Formula	Symmetry	Case	Functional	Computed direct band gap [eV]	measured
CdI2-type HfS2	-	sheet, 3 layers	HSE06@PBE	2.934	-
ordered Mg0.5Zn0.5F2	-	(100) film, about 13 Å thick ({110} on the underlying tetragonal axes)	HSE06@PBE	6.695	-
ZrTiO4	Pmn21	(100) surface, 7.8 Å film	DFT (PBE)	3.847	bulk ZrTiO4 (alloy, Pbcn): band gap = 3.65 eV (diffuse reflectance at room temperature)
(10-10) LiGaS2 surface	P-3m1	9.2 Å film	HSE06@PBE	2.583	LiGaS2 (Pna21): optical gap = 4.02 eV (at 80 K, from a Tauc plot of absorption, on a single crystal)
(10-10) hexagonal GaP surface	-	9.9 Å film	DFT-LDA	1.372	GaP (P63mc): band gap = 2.19 eV (nanostructure, film, 10 K, photoluminescence excitation)
(100) CaLaAlO4 surface	I4mm	7.4 Å film	HSE06@PBE	4.675	-
InGaS2	Pmn21	(100) surface, 3.8 Å film	DFT (PBEsol)	1.352	-
(10-10) wurtzite CdTe surface	-	4.0 Å film	r2SCAN meta-GGA	2.155	CdTe (P63mc): band gap = 1.47 eV (film, UV-Vis absorption)
(11-20) ordered Mg0.5Zn0.5O surface	R3m	9.8 Å film	HSE06@PBE	3.627	Mg0.5Zn0.5O (alloy, P63mc): band gap = 4.5 eV (film)
SnSSe	P3m1	-	r2SCAN+D3(BJ)	1.374	-
(010) AgTlSe surface	Pnma	9.2 Å film	PBE0@PBE	2.519	-
(0001) beta-Si3N4 surface	P6_3/m	7.3 Å film	PBE+D3(BJ)	2.058	bulk Si3N4 (c (cubic), Fd-3m): band gap = 4.8 eV
InGaAl2N4	I-4	(100) surface, 11.3 Å film	PBE0@PBE	2.276	-
WSeTe	Pnma	-	HSE06@PBE	1.279	-
CdHgZnTe3	Imm2	(010) surface, 9.0 Å film	DFT (PBEsol)	1.121	-
Ga2TeSe	P-3m1	-	PBE+D3	0.385	GaTe0.5Se0.5 (alloy, monoclinic, C2/m): band gap = 1.8 eV (nanostructure, photoluminescence)
(11-20) GaAlNAs surface	P3m1	5.4 Å film	PW91	0.854	-
Sb2SeTe2	R3m	-	HSE06 hybrid DFT	0.632	Sb2SeTe2 (alloy, R-3m): band gap = 0.24 eV (300 K, infrared transmission)
PbBrI	R3m	-	LDA (VWN)	2.206	-
(100) theta-Al2O3 surface	-	17.4 Å film	HSE06@PBE	6.267	bulk Al2O3 (α (sapphire), R-3c): band gap = 8.8 eV
BiSbS3	Cm	-	HSE06 hybrid DFT	1.242	-
(11-20) ordered In0.5Ga0.5P0.75As0.25 surface	R3m	6.1 Å film	DFT (PBE)	0.722	-
(010) orthorhombic MgGeN2 surface	-	6.6 Å film	DFT (PBEsol)	2.122	MgGeN2 (Pna21): band gap = 4.28 eV (film, optical transmittance)
rutile TiO2	P42/mnm	-	HSE06 hybrid DFT	3.322	smallest direct gap = 3.2 eV (rutile)
In2SeS	P63mc	sheet, 2 layers	HSE06@PBE	1.892	-
Ru2Sb2TeS	P21	(001) surface, 12.0 Å film	HSE06 hybrid DFT	0.195	-
rock-salt KCl	Fm-3m	(001) surface, 12.5 Å film	DFT (PBEsol)	5.039	bulk KCl (Fm-3m): band gap = 8.7 eV (single crystal, direct)
(110) SiSe2 surface	I-42d	10.0 Å film	PBE0@PBE	3.671	-
(11-20) Na6SbBi surface	P-6m2	10.9 Å film	DFT (PBE)	0.283	-
K2PtH4	I4/mmm	(100) surface, 8.5 Å film	HSE06@PBE	3.949	-
(110) rock-salt BaS surface	Fm-3m	9.1 Å film	PBE0@PBE	3.939	bulk BaS (NaCl structure, Fm-3m): smallest direct gap = 3.94 eV (2 K, at X)
24H-CdI2	P3m1	sheet, 2 layers	PBE+D3(BJ)	2.498	CdI2 (P63mc): smallest direct gap = 3.8 eV (at an unstated temperature, by optical reflectivity, on a single crystal)